DFT results

LaAgAu (Pnma, No. 62) by r²SCAN → D_calc 10.17 g/cm³, energy relative to competing phases -15 meV/atom, cohesive energy 4.04 eV atom⁻¹, density of states at the Fermi level 0.61 per eV per atom
Cs2CaSnBr6 (Fm-3m, No. 225) by r2SCAN+rVV10 → D_calc 3.98 g/cm³, energy relative to competing phases 24 meV/atom, cohesive energy 3.40 eV atom⁻¹
Cs2LiRuO4 (Cmc2_1, No. 36) by r²SCAN (remark: the magnetic order is undecided) → net spin moment 0.12 μB per atom
CuCr2VO6 (R3, No. 146) by r²SCAN → E(lowest non-FM order) − E(FM) 15 meV per magnetic atom
AcSbTe (Pnma, No. 62) by HSE → theoretical minimum vertical gap between the valence and conduction bands 0.99 eV
Rb2AgNbSe4 (Fddd, No. 70) by GGA-PBE → theoretical band-gap energy 1.77 eV
SrCuSb (P6_3/mmc, No. 194), compare: mixture by GGA-PBEsol → PBEsol equilibrium volume 25.17 Å^3/atom, formation energy calculated with the PBEsol functional -0.709 eV atom⁻¹
cubic LaTiO3 (Pm-3m) by GGA-PBE → mean atomic volume 12.4 Å^3/atom; vs experiment: volume 12.05 Å³/atom (diffraction)
Ti2Si (I4/mcm) by the RPA on formation and cohesion (on PBEsol's orbitals) (remark: from hcp Ti) → ΔE_f^RPA -0.66 eV atom⁻¹
WCoB (P-62m, No. 189) by r2SCAN+rVV10 → maximum magnetic moment on an individual atom 0.84 Bohr magnetons, saturation magnetization 0.00 T, Fermi-level spin polarization magnitude 0.0 %, E(lowest non-FM order) − E(FM) -9 meV per magnetic atom
Tl2CrCl4 (I4/mmm) by r²SCAN → mean atomic volume 27.8 Å^3/atom
Na3NiO4 (Pmn21) by r2SCAN+U → D_calc 3.09 g/cm³